crystal & space group & system & functional & cell volume per atom [Å³/atom] & measured \\
\hline
Zn8S3Se5 & R3m & - & DFT-r2SCAN & 21.5 & - \\
Ge2Si & Imm2 & - & DFT-r2SCAN & 21.8 & - \\
Sr3Zr2SnO9 & P4/mmm & - & DFT-PBE & 14.3 & - \\
B3Sb2As & Imm2 & - & MACE-MPA-0 (machine-learned potential) & 16.8 & - \\
fcc Pd & - & external pressure of 6 GPa & DFT-r2SCAN & 14.5 & Pd (Fm-3m) at ambient pressure: volume 14.71 Å³/atom (diffraction) \\
Ag4TiSe2S2 & P-421m & - & SevenNet-0 (machine-learned potential) & 24.6 & - \\
Nd2SbO2 & I4/mmm & - & DFT-PBE & 21.6 & - \\
MgLi2 & Fd-3m & +2% (001) biaxial strain & SevenNet-0 (machine-learned potential) & 20.0 & - \\